Task: estimate the DFT-r2SCAN result for orthorhombic Ga$_{4}$NP$_{2}$As (space group No. 25) (same cell size and shape as Ga$_{4}$NP$_{2}$Sb) (remark: without LO-TO splitting).
Answer: ω$_{max}$(Γ) 439 cm-1

Task: estimate the DFT (LDA) result for rock-salt PbSe (space group Fm-3m) (+2.25% shear strain between [110] and [001]) (remark: without LO-TO splitting).
Answer: ω$_{max}$(Γ) 68 cm-1
In experiments on unstrained PbSe (NaCl type, Fm-3m), the zone-centre TO phonon is 44 cm⁻¹ (77 K).

Q: What does DFT-r2SCAN give for rhombohedral Ag$_{3}$TaS$_{3}$Se (space group No. 160) (remark: without LO-TO splitting)?
A: The ω$_{max}$(Γ) is 396 cm-1.

Q: What does rVV10 give for hexagonal BiSeBr (space group No. 186) (biaxial ε$_{∥}$ = +0.75%, (0001) plane) (remark: without LO-TO splitting)?
A: The ω$_{max}$(Γ) is 177 cm-1.
Experimentally, BiSeBr (Pnma) has a highest zone-centre phonon of 180 cm⁻¹ (film, Raman).

Q: What does DFT-r2SCAN give for monoclinic MnNb$_{2}$O$_{6}$ (space group No. 12) (remark: without LO-TO splitting)?
A: The ω$_{max}$(Γ) is 840 cm-1.

Q: What does SevenNet-0 (machine-learned potential) give for AlCoRhNi (space group Pmmm) (remark: without LO-TO splitting)?
A: The ω$_{max}$(Γ) is 299 cm-1.

Task: estimate the Stillinger-Weber (force field) result for monoclinic CdHgZn$_{2}$S$_{4}$ (space group No. 8) (at a pressure of 2 GPa) (remark: without LO-TO splitting).
Answer: ω$_{max}$(Γ) 461 cm-1

Task: estimate the DFT-PBEsol result for cubic TiRuRhGe (space group No. 216) (same cell size and shape as MnRuRhGe) (remark: without LO-TO splitting).
Answer: ω$_{max}$(Γ) 256 cm-1